First-principles data

NiAs-type MoN (P63/mmc), +0.5% biaxial strain in the (0001) plane | PET-OMAD-S (machine-learned potential) | volume per atom 9.8 Å³/atom; vs expt.: unstrained MoN (P63mc): volume = 10.01 Å³/atom (diffraction)
rhombohedral ScZnAlO4 (R3m, no. 160), -0.75% biaxial strain in the (0001) plane | rigid-ion Morse (force field) | volume per atom 10.6 Å³/atom
orthorhombic ordered TiSi0.5Ge0.5 (Pmmm, no. 47), +2.4% biaxial strain in the (100) plane | DFT-r2SCAN | volume per atom 15.7 Å³/atom
monoclinic NiCoSi2 (P21, no. 4) | SevenNet-0 (machine-learned potential) | volume per atom 11.2 Å³/atom
B1 gallium(III) nitride | WC | volume per atom 9.5 Å³/atom; vs expt.: GaN (P63mc): volume = 11.52 Å³/atom (diffraction)
trigonal ZrTa2C3 (P-3m1, no. 164) | r²SCAN+SOC | volume per atom 11.7 Å³/atom
cubic neodymium ferrite (Pm-3m, no. 221), at 20 GPa | DFT-PBEsol (remark: not the ground state) | volume per atom 9.8 Å³/atom; vs expt.: NdFeO3 (Pnma) at ambient pressure: volume = 11.82 Å³/atom (293 K, diffraction)
hexagonal manganese(II) telluride (P63/mmc, no. 194), +1% uniaxial strain along [11-20] | MACE-MPA-0 (machine-learned potential) (remark: not the ground state) | volume per atom 24.0 Å³/atom; vs expt.: unstrained MnTe (Fm-3m): volume = 26.73 Å³/atom (diffraction)
WZ indium(III) phosphide | GFN1-xTB (tight binding) | volume per atom 26.7 Å³/atom; vs expt.: InP (F-43m): volume = 25.27 Å³/atom (diffraction)
orthorhombic ordered Si0.5Ge0.5 (Pmma, no. 51), +1% biaxial strain in the (001) plane | DFT-PBE | volume per atom 22.2 Å³/atom
cubic CoNi3Si8 (Pm-3m, no. 221), +0.5% biaxial strain in the (001) plane | GFN1-xTB (tight binding) | volume per atom 14.5 Å³/atom
cubic Ta6AlSb (Pm-3, no. 200) | DFT-PBEsol | volume per atom 17.8 Å³/atom
hexagonal TiPdGe (P-62m, no. 189), -2% biaxial strain in the (0001) plane | DFT-PBEsol | volume per atom 15.0 Å³/atom; vs expt.: unstrained TiPdGe (P-62m): volume = 15.52 Å³/atom (293 K, diffraction)
tetragonal strontium aluminum niobate (P4/mmm, no. 123) | DFT-r2SCAN | volume per atom 12.0 Å³/atom
tetragonal TiCoGa5 (P4/mmm, no. 123) | PET-OMAD-S (machine-learned potential) | volume per atom 14.8 Å³/atom
hexagonal Al3PAs2 (P63mc, no. 186) | GFN1-xTB (tight binding) | volume per atom 21.5 Å³/atom
orthorhombic ZrTi2O6 (C222, no. 21), at 1.5 GPa | DFT-PBEsol | volume per atom 20.9 Å³/atom
trigonal silver aluminium telluride (P-3m1, no. 164) | DFT-PBE | volume per atom 25.4 Å³/atom; vs expt.: AgAlTe2 (I-42d): volume = 29.31 Å³/atom (diffraction)
trigonal TiSnSe4 (P3m1, no. 156) | PBE+D3(BJ) | volume per atom 23.5 Å³/atom
trigonal Ag2PbGeO4 (P-3m1, no. 164), at 2 GPa | DFT-r2SCAN | volume per atom 14.9 Å³/atom
tetragonal Nb2CN (I4/mmm, no. 139) | DFT-PBE | volume per atom 11.0 Å³/atom
Pd2Co3 (R-3m), +1.6% biaxial strain in the (001) plane | MEAM (force field) | volume per atom 13.0 Å³/atom
rhombohedral LaYAl2O6 (R32, no. 155), -0.5% uniaxial strain along [0001] | SevenNet-l3i5+D3(BJ) (machine-learned potential) | volume per atom 10.6 Å³/atom
monoclinic ordered GaP0.4As0.6 (Cm, no. 8), +1.5% uniaxial strain along [100] | DFT-PBEsol | volume per atom 21.8 Å³/atom